First-principles data

| Compound | Symmetry | System | Functional | Remark | Result | experiment |
|---|---|---|---|---|---|---|
| In4NPAs2 | Pm | Sb substituting for P, 1 in 4 | r2SCAN | - | calculated energy of the lowest unoccupied state relative to the highest occupied state 0.000 eV | - |
| PdAu$_{4}$In | - | (100) film, about 9 Å thick (on the ordered crystal's own axes), with Ag for the outermost Au | HSE06 | - | calculated E$_{gap}$ 0.00 eV | - |
| ZrSn3SSe7 | P1 | neutral S-on-Se antisite (site 1 of 7), 24-atom cell, from the pure elements | r2SCAN+D3(BJ) | - | energy of formation -0.38 eV | - |
| hexagonal Sr$_{5}$Ga$_{2}$Al$_{3}$Sn | P$\bar{6}$m2 | - | HSE06 | - | density of electronic states g(E) within roughly 0.4 eV on either side of the Fermi level 0.290 states/eV per atom | - |
| Fe3AuO | Cmcm | B substituting for O, 1 in 6 | r2SCAN | - | density of electronic states g(E) within roughly 0.4 eV on either side of the Fermi level 0.491 states/eV per atom; spin polarisation near the Fermi level -52.92 %; net μ$_{spin}$ per cell 55.92 μB; highest spin magnetic moment among all atomic sites 3.258 μB | - |
| tetragonal ThFe$_{2}$Ge$_{2}$ | I4/mmm | - | PBEsol | - | lattice parameter a 4.074 Å; unit-cell parameter c 9.737 Å | a = 4.098, c = 10.222 Å (ThCr2Si2 type) |
| Ti2ZrCoRh2 | I4mm | - | MACE-MPA-0 (machine-learned potential) | - | average volume per atom 15.4 Å3/atom | - |
| tetragonal HfTaSi(001) surface | I4/mmm | 21.7 Å film | PBEsol | - | WF 3.34 eV | - |
| V3Cr2Ru | P4/mmm | - | GAM | doubtful: it includes the strain energy of another functional's geometry | ΔH$_{f}$ -0.14 eV/atom | - |
| hexagonal La$_{3}$Pt$_{2}$In$_{3}$ | P$\bar{6}$2m | - | PET-OMat-S (machine-learned potential) | - | lowest q = 0 optical phonon frequency ν$_{opt}$ (minus sign if imaginary) 49.47 cm-1 | - |
| tetragonal AgCu$_{4}$Zn$_{5}$(110) surface | P4/mmm | 8.1 Å film | LDA | - | calculated E$_{gap}$ 0.00 eV | - |
| CaCrP2O7 | P-1 | neutral Ca-on-Cr antisite, 44-atom cell | PBEsol+DMFT | not the ground state | long-time d-shell moment in the paramagnet (maximum over sites) 3.915 μB; maximum equal-time d-shell moment 3.960 μB | - |
| triclinic NiCu$_{7}$Zn$_{4}$ | P$\bar{1}$ | Fe substituting for Cu (FeCu) (next to 7 Cu, 2 Ni and 3 Zn), 1 in 14 | HSE06 | - | density of electronic states g(E) within roughly 0.4 eV on either side of the Fermi level 0.240 states/eV per atom; spin polarisation near the Fermi level -7.00 %; net μ$_{spin}$ per cell 3.817 μB; highest spin magnetic moment among all atomic sites 3.337 μB | - |
| monoclinic Cd$_{7}$ZnSe$_{8}$ | Cm | neutral vacant Se site (VSe) (site 2 of 8), 32-atom cell, from the pure elements | PET-MAD-S 1.6+D3(BJ) (machine-learned potential) | - | energy of formation 2.90 eV | - |
| monoclinic NiAuZn$_{3}$ | P2$_{1}$/m | - | PBEsol | without LO-TO splitting | ω$_{max}$(Γ) 215 cm-1 | - |
| V4AuC2S | P-6m2 | - | HISS | - | density of electronic states g(E) within roughly 0.2 eV on either side of the Fermi level 0.456 states/eV per atom | - |
| SnSb2Te4 | R-3m | Pd substituting for Sb, 1 in 8 | HSE06 | - | calculated max. energy gap near E$_{F}$ 0.263 eV; calculated energy of the lowest unoccupied state relative to the highest occupied state 0.000 eV | - |
| Hf5TiN5 | C2/m | neutral N vacancy (site 1 of 3), 33-atom cell, from the pure elements | BEEF-vdW | doubtful: it includes the strain energy of another functional's geometry | energy of formation 3.13 eV | - |
| tetragonal LaVO4 | I41/amd | - | HSE06 | - | calculated max. energy gap near E$_{F}$ 4.577 eV; calculated energy of the lowest unoccupied state relative to the highest occupied state 4.577 eV | LaVO4 (monoclinic monazite, P21/c): band gap = 3.4 eV (powder, 300 K, diffuse reflectance) |
| triclinic SnAu$_{2}$F$_{8}$ | P$\bar{1}$ | - | OFR2 | doubtful | electron effective mass 3.46 m_e | - |
| GdCuO2 | P63/mmc | In substituting for Gd, 1 in 8 | HSE06 | - | calculated max. energy gap near E$_{F}$ 3.131 eV; calculated energy of the lowest unoccupied state relative to the highest occupied state 3.131 eV; net μ$_{spin}$ per cell 49 μB; highest spin magnetic moment among all atomic sites 6.928 μB | - |
| monoclinic NiV$_{2}$Se$_{4}$(010) surface | C2/m | 6.7 Å film | LDA | - | calculated E$_{gap}$ 0.00 eV | - |
| VWCr2 | Fm-3m | neutral Cr vacancy, 32-atom cell, from the pure elements | OFR2 | - | energy of formation 2.97 eV | - |
| orthorhombic InAu$_{3}$Sn(100) surface | Pmmn | 11.1 Å film | PBEsol | - | calculated E$_{gap}$ 0.00 eV | - |
| trigonal La$_{3}$Rh$_{2}$In$_{3}$ | P31m | Hg substituting for In (HgIn), 1 in 9 | PET-OMAD-S (machine-learned potential) | - | substitution energy E$_{sub}$ -0.20 eV | - |
| Ba10AsP5 | Amm2 | - | r2SCAN | doubtful: the cell and its end members may not have kept one structure | mixing energy relative to Ba$_{5}$As$_{3}$ and Ba$_{5}$P$_{3}$ in the P63/mcm structure 1.198 meV atom⁻¹ | - |
| monoclinic NbVAu$_{10}$ | C2/m | - | AM05 | not the ground state; doubtful: the run may have ended in a false, metastable or unconverged electronic or spin state | density of electronic states g(E) within roughly 0.4 eV on either side of the Fermi level 0.802 states/eV per atom; spin polarisation near the Fermi level 21.33 % | - |
| orthorhombic Hf$_{2}$TiMoN$_{2}$ | Amm2 | O substituting for N (ON) (next to 4 Hf, 1 Mo and 1 Ti), 1 in 8 | r2SCAN | - | density of electronic states g(E) within roughly 0.4 eV on either side of the Fermi level 0.527 states/eV per atom | - |
| orthorhombic Cu$_{2}$SiS$_{3}$ | Cmc2$_{1}$ | In substituting for Si (InSi), 1 in 6 | HSE06 | doubtful: it includes the strain energy of another functional's geometry | substitution energy E$_{sub}$ 1.17 eV | - |
| La2FeCoO6 | R-3 | - | PBEsol | - | ΔH$_{f}$ -2.47 eV/atom | - |
| rhombohedral BeHg$_{3}$Te$_{3}$S | R3m | - | MGGAC | - | directional harmonic mean hole mass ⟨1/m$_{h}$*⟩⁻¹ 0.259 m_e | - |
| orthorhombic MgCdHg$_{3}$Te$_{5}$(010) surface | Imm2 | 9.2 Å film | HSE06 | - | EA 3.96 eV | - |